Simulation summary

LiHfPd (P4/nmm)
functional: r2SCAN
volume per atom: 17.1 Å3/atom

thortveitite-type In2Ge2O7
functional: r2SCAN
volume per atom: 13.0 Å3/atom
measured: volume = 12.73 Å³/atom (300 K, diffraction)

rock-salt LaS (Fm-3m)
functional: r2SCAN
volume per atom: 25.6 Å3/atom
measured: volume = 25.08 Å³/atom (diffraction)

AuAsS (Pca21)
functional: vdW-DF3-opt2
volume per atom: 21.9 Å3/atom

CuInSeS (I212121)
functional: HSE06
volume per atom: 23.1 Å3/atom

CaGeTe2 (R-3m)
functional: r2SCAN
volume per atom: 29.9 Å3/atom

TaIrSi (Pnma)
functional: r2SCAN
volume per atom: 14.7 Å3/atom
measured: volume = 14.64 Å³/atom (diffraction)

CuV6O15 (P1)
functional: r²SCAN+U
volume per atom: 11.9 Å3/atom

IrIn5 (Pmma)
functional: r²SCAN+rVV10
volume per atom: 22.4 Å3/atom

La3Ir3O11 (Pn-3)
functional: r2SCAN
volume per atom: 12.6 Å3/atom
measured: volume = 12.60 Å³/atom (diffraction)

CsLi2Sb (Fm-3m)
functional: r²SCAN+rVV10
volume per atom: 27.9 Å3/atom

OsPS (P21/c)
functional: r²SCAN+rVV10
volume per atom: 15.1 Å3/atom

2H-TaSe2 (P63/mmc)
functional: rev-vdW-DF2
volume per atom: 22.2 Å3/atom
measured: volume = 21.58 Å³/atom (diffraction)

BaSr4O5 (R-3m)
functional: r²SCAN+U
volume per atom: 17.9 Å3/atom

Bi4Mn3ScO12 (C2)
functional: HSE06
volume per atom: 12.8 Å3/atom

Ba4AsS2 (Cmcm), no spin
functional: r2SCAN
volume per atom: 36.7 Å3/atom